As measured, CrNbO4 (alloy, P42/mnm) has a bulk modulus of 180 GPa.
Task: estimate the r2SCAN+U result for CrNbO4 (space group I41md).
Answer: B0 223 GPa

Q: What does Boltzmann equation in r2SCAN+rVV10 give for BeZnTe₂ (space group I-42d, No. 122) (temperature: 300)?
A: The isotropic average of the lattice thermal conductivity tensor at 300 K (Boltzmann transport, r2SCAN meta-GGA) is 16.71 W/(m·K), the κ_lat along the lowest-conductivity axis (T = 300 K, r2SCAN+rVV10) is 15.88 W/(m·K), the lattice thermal conductivity anisotropy κ_max/κ_min at 300 K (dispersion-corrected r2SCAN) is 1.08, the mode-averaged phonon linewidth normalized by frequency at 300 K in r2SCAN with van der Waals corrections is 0.5 % and the off-diagonal share of the lattice thermal conductivity at 300 K from r2SCAN Boltzmann transport is 0.86 %.

Task: estimate the r2SCAN result for Y2Re3Ru (space group P63/mmc).
Answer: ΔHf -0.26 eV per atom

When LuVO4 (I41/amd) is measured, the thermal conductivity is 8 W/(m K) (single crystal, along c, undoped, approximate literature average).
Task: estimate the Boltzmann equation in PET-MAD, on a structure that the potential relaxed and DFT didn't result for zircon-type LuVO4 (space group I41/amd) (temperature: 300, grain: 20).
Answer: average lattice thermal conductivity at 300 K from the Boltzmann transport equation with a machine-learned potential 6.66 W/(m·K), κph at 300 K along the most thermally conductive direction, from the BTE using a machine learning potential (MLP) 8.58 W/(m·K), smallest eigenvalue of κ_lat (ML potential, phonon BTE, T = 300 K) 5.70 W/(m·K), anisotropy factor κ_lat(max)/κ_lat(min) at T = 300 K from the BTE with MLIP force constants 1.50, average lattice thermal conductivity without isotope scattering at 300 K from the Boltzmann transport equation with a machine-learned interatomic potential 6.67 W/(m·K) and mean frequency-normalised phonon linewidth at 300 K from MLIP-based Boltzmann transport 2.21 %

Q: What does r2SCAN give for Rh4SnSb12 (space group Im-3)?
A: The ΔHf is -0.34 eV per atom.

Q: What does r2SCAN give for the (211) face of Zn₆RhMn (space group Fm-3m, No. 225)?
A: The specific surface energy is 1.29 J m-2.

Q: What does r2SCAN+U+rVV10 with independent particles and r2SCAN+U+rVV10's gap, at long wavelengths give for MoNaCs₂Br₆ (space group Fm-3m, No. 225)?
A: The static birefringence Δn (IPA) is 0.001 and the index of refraction n(λ → ∞) at the independent-particle level is 1.90.

Q: What does Ziman's formula (on r2SCAN's electron-phonon coupling, with PBEsol's spin-orbit correction) give for TiTa3C4 (space group I4/mmm) (spin-orbit: if heavy)?
A: The (1/ρ)(dρ/dT) of the phonon-limited resistivity at 300 K in r2SCAN with any SOC correction is 0.418 % per K.

Q: What does r2SCAN give for HfN (space group P63/mmc)?
A: The smallest eigenvalue of the plasma frequency tensor is 2.10 eV, the intermediate principal plasma energy normalized to the largest is 0.64, the solar absorptance αs (flat surface) is 41 %, the T_vis (daylight, 10 nm thick film) is 23 %, the −ε1/ε2 at 532 nm is 0.54 and the optical reflectivity at a wavelength of 532 nm is 65 %.

Q: What does HSE06 give for KLiZnO2 (space group C2/m)?
A: The magnetic moment is 0.00 Bohr magnetons per atom.

Q: What does r2SCAN+rVV10 give for BaIn2Sb4 (space group Pnma)?
A: The frequency increase Δω of the highest Raman mode on a linear contraction of 1% is 4.41 1/cm.

Q: What does r2SCAN give for Hf₆CN₅ (space group C2/m, No. 12)?
A: The B0 is 273 GPa.

Task: estimate the r2SCAN result for In₃CsO₅ (space group Pnma, No. 62).
Answer: splitting between the lowest and next conduction bands at the conduction band minimum 1.17 eV, minimum splitting between the top two valence bands near the VBM 0.00 eV, lowest hole effective mass in any crystal direction 7.18 m_0, hole effective mass in the heaviest direction 15.89 m_0, absolute VBM offset between spin channels 0.00 eV and vertical energy spacing from the valence band edge to the next band below 0.04 eV

Q: What does r2SCAN+U give for GaFeMnO₄ (space group Imma, No. 74) (remark: without scattering by spins)?
A: The κph,a (300 K, r2SCAN+U BTE) is 15.41 W/(m·K), the κ_lat,b (300 K, BTE, r²SCAN+U) is 15.41 W/(m·K), the c-axis lattice thermal conductivity at 300 K from the Boltzmann transport equation with r2SCAN+U is 16.11 W/(m·K), the maximum directional κL at 300 K from the r2SCAN+U phonon Boltzmann transport equation is 16.11 W/(m·K) and the average κL at 300 K without isotope scattering (r2SCAN+U, phonon BTE) is 15.69 W/(m·K).

Q: What does r2SCAN give for CaPdIn4 (space group Cmcm)?
A: The r2SCAN resistivity of a square wire of width 8 nm at 300 K, including any spin-orbit correction is 26.9 uOhm cm, the r2SCAN Drude scattering time τ of electrons at 300 K, including any SOC correction is 11.0 fs, the phonon-limited resistivity at 77 K from the Ziman formula (r2SCAN, including any spin-orbit correction) is 3.35 uOhm cm, the r2SCAN plasma frequency is 5.28 eV, the (1/ρ)(dρ/dT) of the phonon-limited resistivity at 300 K in r2SCAN with any SOC correction is 0.344 % per K and the r2SCAN electrical resistivity anisotropy ratio (max/min, including any SOC correction) is 1.75.

Task: estimate the HSE06 result for Li2HgSiSe4 (space group I-42m).
Answer: computed E_gap 2.20 eV